Simulation summary

crystal; space group; system; theory; remark; result; experimental value
ordered W0.75Mo0.25S2; Pmm2, No. 25; neutral Mo-on-W antisite (MoW) (site 1 of 3), 24-atom supercell, elemental reference states; PBE+D3(BJ); -; formation energy -0.2 eV; -
Si2Ge2H; -; two-dimensional structure; PBE; -; computed minimum direct energy gap 0.639 eV; -
potassium palladium(II) chloride; P4/mmm, No. 123; neutral Cl vacancy defect (VCl), 28-atom supercell, elemental reference states; PBEsol; -; formation energy 2.5 eV; -
boron nitride; Fmm2, No. 42; two-dimensional structure, 2-layer slab; rev-vdW-DF2; -; cleavage energy Ecl 0.4 J/m²; -
(010)-oriented ordered Ga1.5Al1.5As1.5Sb0.5Bi surface; Cm, No. 8; thickness t = 6.4 Å; PBE; -; valence band maximum below the vacuum level 4.8 eV; -
WMoSe4; Pmmn; sheet, 1 layer; PBE+D3(BJ); -; computed band-gap energy 1.5 eV; Mo0.5W0.5Se2 (monolayer, P63/mmc): optical gap = 1.65 eV (monolayer, 12 K, photoluminescence)
VLi6Cl8; Fm-3m, No. 225; -; LDA; -; max. atomic spin moment ms 2.533 μ_B; -
SnGe2N4; Imma, No. 74; C incorporated on the N sublattice (CN) (next to 3 Ge and 1 Sn), 1 of 16 replaced; PBEsol; -; "lattice constant a 6.009 Å; b 6.079 Å; c-axis lattice parameter 8.538 Å; average distance from the impurity site to the 4 nearest atoms 2.071 Å; change in cell volume per atom 0.876 %"; -
(001)-oriented Al2Ge2O7 surface; C2/c, No. 15; thickness t = 9.1 Å; PBE0@PBE; -; electron affinity (EA) 3.6 eV; -
InAlSbBi; R3m; (11-20) surface, 4.6 Å film; PBE; -; "average distance from each atom to its closest neighbor 2.730 Å; distance between the top and bottom atomic planes of the slab 2.974 Å; shortest interatomic distance 2.677 Å"; -
(001)-oriented NbTa2C3 surface; Immm, No. 71; thickness t = 19.0 Å; PBEsol; -; surface energy 3.8 J/m²; -
BiSi2NbO8; I-4m2, No. 119; vanadium incorporated on the Si sublattice (site 1 of 2), 1 of 6 replaced; HSE06; -; "computed maximum gap around the Fermi energy 0.675 eV; computed occupied-unoccupied gap 0.015 eV; net spin magnetization integrated over the cell 1 μ_B; max. atomic spin moment ms 0.518 μ_B"; -
NiSbS; P213; -; MACE-MPA-0 (machine-learned potential); -; volume 18 A^3/atom; volume = 17.41 Å³/atom (diffraction)
B2 MgLi; -; -; PET-OMat-S (machine-learned potential); -; volume 20 A^3/atom; -
(001)-oriented magnesium metasilicate surface; C2/m, No. 12; thickness t = 16.5 Å; rigid-ion Morse (force field); -; surface energy 1.6 J/m²; -
Ge2BiSbS5; Cm, No. 8; -; LDA; -; volume 23 A^3/atom; -
Mo3PtTe4Se4; Pm, No. 6; -; rVV10; -; DOS within ~0.4 eV of EF 0.363 states/eV per atom; -
RuWP2; Pmn21, No. 31; -; PBEsol; -; DOS within ~0.4 eV of EF 0.613 states/eV per atom; -
Cs2Li2BrCl3; P-4m2; -; PBE; -; ΔEf -1.9 eV/atom; -
face-centered cubic ruthenium metal; -; neutral single vacancy (VRu), 27-atom supercell, elemental reference states; SCAN; doubtful: it includes the strain energy of another functional's geometry; formation energy 2.7 eV; -
LaTiSi2; Pmn21; (110) surface, 10.1 Å film; PBE; -; DOS within ~0.2 eV of EF 0.780 states/eV per atom; -
ordered Hf0.75Zr0.25Se1.25S0.75; -; two-dimensional structure; PBEsol; doubtful: it includes the strain energy of another functional's geometry; ΔEf -1.4 eV/atom; -
In5P3As2; R3m; -; PBEsol; -; ΔEf -0.2 eV/atom; -
(001)-oriented Ga4Ni3 surface; C2/m, No. 12; thickness t = 9.1 Å; PBE; doubtful: it includes the strain energy of another functional's geometry; surface energy 1.1 J/m²; -
(110)-oriented zinc-blende magnesia surface; -; thickness t = 6.5 Å; PBE; -; electron affinity (EA) 2.7 eV; MgO (Fm-3m): electron affinity = 1 eV
TiS; -; (11-20) film, about 11 Å thick, with Te for the outermost S; AM05; -; "DOS within ~0.2 eV of EF 0.760 states/eV per atom; spin polarization around the Fermi energy 13.18 %; max. atomic spin moment ms 0.454 μ_B"; -
ordered NbS0.5Se1.5; P3m1, No. 156; neutral Nb vacancy defect (VNb) (next to 6 Se), supercell size: 24 atoms; r2SCAN+rVV10; -; DOS within ~0.4 eV of EF 0.537 states/eV per atom; -
HgMg5STe5; Cm, No. 8; -; MACE-MPA-0 (machine-learned potential); -; volume 33 A^3/atom; -
(111)-oriented CaF2-type platinum dialuminide surface; -; thickness t = 17.0 Å; PBE; doubtful: it includes the strain energy of another functional's geometry; surface energy 1.2 J/m²; -
ordered Hf0.5Zr0.5O2; P21/c, No. 14; -; PBEsol; -; shortest interatomic distance 2.087 Å; -
Si4CGe3; Amm2, No. 38; -; GFN1-xTB (tight binding); -; DOS within ~0.4 eV of EF 0.192 states/eV per atom; -
TaTiSi4; P21/m, No. 11; neutral Ti vacancy defect (VTi), supercell size: 24 atoms; PBE+rVV10L; -; DOS within ~0.4 eV of EF 0.303 states/eV per atom; -